formula & space group & case & theory & remark & result & experimental value \\
\hline
TaSi3C4 & Amm2 & - & MACE-MPA-0 (machine-learned potential) & without LO-TO splitting & highest-frequency Γ mode without LO–TO splitting 690 cm^-1 & - \\
Na2Fe2OSe2 & I4/mmm & spins up-down-up-down & GAM & - & density of electronic states g(E) within roughly 0.4 eV on either side of the Fermi level 0.396 states/eV per atom; largest on-site spin moment 3.436 Bohr magnetons; relative energy ΔE (FM start = 0) -5.809 meV per Fe atom & Na2Fe2OSe2 (I4/mmm): ordered moment 3 μB (powder, for Fe, 57Fe Mössbauer hyperfine field extrapolated to 0 K) \\
tetradymite (Bi2Te2S) & R-3m & +2.25% shear strain between [1-100] and [0001] & HSE06+D3 & - & calculated lowest direct bandgap 0.715 eV; strain energy per atom 0.639 meV/atom; tangential stress 0.276 GPa & unstrained Bi2Te2S (R-3m): band gap 0.22 eV (polycrystal, from the Seebeck coefficient against temperature) \\
TaWCo9Cu & R3m & - & HSE & - & total magnetic moment per atom 0.94 μB per atom & - \\
Tl2WBr6 & Fm-3m & - & vdW-DF3-opt1 & - & density of electronic states g(E) within roughly 0.2 eV on either side of the Fermi level 1.002 states/eV per atom & - \\
RhCu5 & Cmmm & - & PET-OMat-S (machine-learned potential) & - & E_form 0.02 eV atom⁻¹ & - \\
Ge3SSe2Te3 & P3m1 & - & r2SCAN+rVV10 & - & density of electronic states g(E) within roughly 0.2 eV on either side of the Fermi level 0.556 states/eV per atom & - \\
Fe6InSi & R-3m & using the Fe6AlSi cell parameters & r²SCAN & - & density of electronic states g(E) within roughly 0.2 eV on either side of the Fermi level 0.691 states/eV per atom; spin polarization near EF -44.76 %; largest on-site spin moment 2.562 Bohr magnetons & - \\